First-principles data

| Crystal | Space group | Case | Theory | Remark | Result | experiment |
|---|---|---|---|---|---|---|
| ZrTi3Ge2 | Fmm2 | +1.6% uniaxial strain along [100] | r²SCAN | - | volume per atom 17.3 A^3/atom | - |
| H4Hg2N2BrCl | #25 | (001) in-plane biaxial strain of -1.2% | PBEsol | - | computed minimum direct band gap 2.544 eV | - |
| Ta2TiMoSi4 | Pmm2 | -1% uniaxial strain along [010] | HSE06 | - | mean density of states in a window of roughly ±0.2 eV centred on EF 0.328 states/eV per atom; E_strained − E_unstrained 1.297 meV/atom; uniaxial stress (+ tensile, − compressive) -2.252 GPa | - |
| MgSnSe2 | P-6m2 | - | PET-MAD-S 1.6 (machine-learned potential) | - | volume per atom 29.3 A^3/atom | - |
| beta-Si3N4 | #176 | uniaxial strain ∥ [0001]: -1.6% | PBEsol | without LO-TO splitting | maximum zone-center phonon frequency (no LO-TO splitting) 1056 cm⁻¹ | unstrained Si3N4 (beta, P63/m): highest zone-centre phonon = 1045 cm⁻¹ (ceramic, 300 K, micro-Raman) |
| Pr2O2Te | #164 | - | MACE-MPA-0 (machine-learned potential) | - | VRH shear modulus G 38.64 GPa; modulus of elasticity (Hill average) 99.34 GPa; C11 120.8 GPa; C12 57.22 GPa; C13 49.94 GPa; C33 139.4 GPa | - |
| Cd7S5Se2 | #12 | - | PBEsol | - | volume per atom 20.4 A^3/atom | - |
| Ga2TeSe | P63mc | +0.8% biaxial strain in the (0001) plane | PET-OMat-S+D3(BJ) (machine-learned potential) | - | E_strained − E_unstrained 0.973 meV/atom; average of the two in-plane principal stresses (tension taken as positive) 0.710 GPa | - |
| Mg2LaBiO6 | #146 | - | mBJ | - | electron effective mass 0.88 m0 | - |
| rock-salt ZnTe | Fm-3m | - | r²SCAN | - | volume per atom 23.5 A^3/atom | ZnTe (F-43m): volume = 28.22 Å³/atom (diffraction) |
| LiGaTe2 | I4/mcm | - | vdW-DF-cx | - | lowest zone-center optical phonon frequency (negative if imaginary) -79.00 cm⁻¹ | - |
| Mg2SnSi2O8 | #12 | - | OFR2 | - | electron effective mass 0.39 m0 | - |
| rocksalt RbF | #225 | - | HSE06@PBE | - | computed band gap 7.80 eV | band gap = 10.3 eV (rock salt, mostly low-temperature values) |
| L12 Fe3Ga | Pm-3m | +1.5% uniaxial strain along [111], other dimensions held | LDA (VWN) | - | total magnetic moment per atom 1.70 Bohr magnetons per atom | - |
| ZnCuMo2O8 | #2 | at a pressure of 16 GPa | r²SCAN | - | largest local spin magnetic moment μ_spin 0.642 μ_B | - |
| SrO2 | #15 | +1.5% shear, axes [010] and [001] | GLLB-SC | doubtful: the differences between the cells may be largely numerical noise or rounding | electron effective mass 1.36 m0 | - |
| Pd8Sn3 | #12 | uniaxial strain ∥ [100]: +4.5% | r²SCAN | - | E_strained − E_unstrained 6.619 meV/atom; uniaxial stress (+ tensile, − compressive) 2.900 GPa | - |
| TiHfCN | #123 | - | r²SCAN | doubtful: two programs disagree under PBEsol; without LO-TO splitting | maximum zone-center phonon frequency (no LO-TO splitting) 634 cm⁻¹ | - |
| Ga2Al3BAs6 | Cm | -1.2% biaxial strain in the (010) plane | HSE06 | - | computed band gap 1.27 eV | - |
| Au2Ni3B2 | #12 | - | PET-OMat-S (machine-learned potential) | - | ΔHf -0.01 eV atom⁻¹ | - |
| ordered CdSe0.8Te0.2 | #160 | (11-20) in-plane biaxial strain of +0.5% | HSE06 | - | computed minimum direct band gap 0.844 eV; E_strained − E_unstrained 0.264 meV/atom; average of the two in-plane principal stresses (tension taken as positive) 0.399 GPa | CdSe0.8Te0.2 (alloy, P63mc): band gap = 1.56 eV (film, optical absorption) |
| Sc3Sb2Bi | #194 | - | TASK | - | computed band gap 0.00 eV | - |
| MgY3Ga2 | #123 | - | HSE06 | - | ΔHf -0.50 eV atom⁻¹ | - |
| Au3PdSn3 | R-3 | - | PET-OMat-S (machine-learned potential) | - | lowest zone-center optical phonon frequency (negative if imaginary) 25.24 cm⁻¹ | - |
| Mn2PtPdNi2 | #123 | at a pressure of 2 GPa | HSE06 | - | computed band gap 0.00 eV | - |
| Ga7AlSe5S3 | #156 | - | HSE06+D3 | - | volume per atom 24.0 A^3/atom | - |
| NaLuSe2 | #166 | - | HSEsol | - | volume per atom 24.1 A^3/atom | - |
| NaTe3 | #12 | - | AM05 | doubtful: it includes the strain energy of another functional's geometry | ΔHf -0.31 eV atom⁻¹ | NaTe3 (P-3c1): formation enthalpy = -210.6 kJ/mol, or -0.5457 eV/atom |
| Sc3As2Se | #164 | uniaxial strain ∥ [11-20]: +1% | r²SCAN | - | mean density of states in a window of roughly ±0.2 eV centred on EF 0.285 states/eV per atom; E_strained − E_unstrained 0.811 meV/atom; uniaxial stress (+ tensile, − compressive) 1.357 GPa | - |
| GaAl2B2Sb5 | #160 | at a pressure of 6 GPa | MACE-MPA-0 (machine-learned potential) | - | volume per atom 23.1 A^3/atom | - |
| Li2ReCl6 | #162 | - | LDA | not the ground state | total magnetic moment per atom 0.33 Bohr magnetons per atom | - |
| CClN | #107 | - | PBEsol+D3+SOC | - | computed band gap 5.65 eV | - |